Cu-Zn-Al compound Cu$_{3}$Zn$_{2}$Al (P-3m1, No. 164), (10-12) surface, slab: large; BEEF-vdW, on RPBE's structures; ΔE$_{ads}$ of H* (DFT, BEEF-vdW) 0.15 eV; CO adsorption energy (BEEF-vdW) -0.46 eV; ΔΔE_ads(H − CO) from DFT with BEEF-vdW 0.60 eV
lithium gold fluoride (LiAuF$_{4}$) (Cmc2$_{1}$, No. 36); r2SCAN+rVV10; calculated min. direct gap 2.82 eV
cadmium zinc oxide (Cd$_{3}$ZnO$_{4}$) (R32, No. 155); HSE; calculated energy band gap 1.71 eV; vs experiment: Cd3ZnO4 (alloy, Fm-3m): optical gap = 2.8 eV
beta-NaFeO2-type LiInSe$_{2}$; r2SCAN+rVV10; shear modulus G 14 GPa; modulus of elasticity 38 GPa
CuSiO$_{3}$ (Pmma, No. 51); r2SCAN+U+rVV10; density 4.16 g/cm^3; energy relative to the most stable decomposition products 35 meV/atom
Hf2Zr4Ru5Pt2 (I4/mmm); r²SCAN; shear modulus G 86 GPa; modulus of elasticity 225 GPa
Mg6AlO8 (Fm-3m); r²SCAN; formation energy from the elements -2.83 eV atom⁻¹
Ti$_{5}$Ta$_{2}$Re$_{3}$Ni$_{2}$Cu$_{6}$ (P4/mmm, No. 123); r²SCAN; current spin polarization (I$_{maj}$ − I$_{min}$)/(I$_{maj}$ + I$_{min}$) -11 %; ω$_{p}$,min over all directions 1.81 eV; largest principal plasma frequency 3.65 eV; resistivity–mean free path product 20.7 10⁻¹⁶ Ω m²; ρ$_{0λ}$ along the optimal transport axis 15.5 10⁻¹⁶ Ω m²; ρλ along the worst axis 62.3 10⁻¹⁶ Ω m²
TaS$_{2}$Br$_{2}$ (C2/m, No. 12); r²SCAN; bulk modulus 18 GPa
hafnium tungsten carbide (HfWC$_{2}$) (R3m, No. 160); r²SCAN; volume per atom 11.4 Å³ per atom
MnPo$_{2}$ (P-3m1, No. 164); r2SCAN+rVV10; net spin moment 1.07 μB/atom
AgZnGaTe3 (Cm); HSE; calculated energy band gap 0.98 eV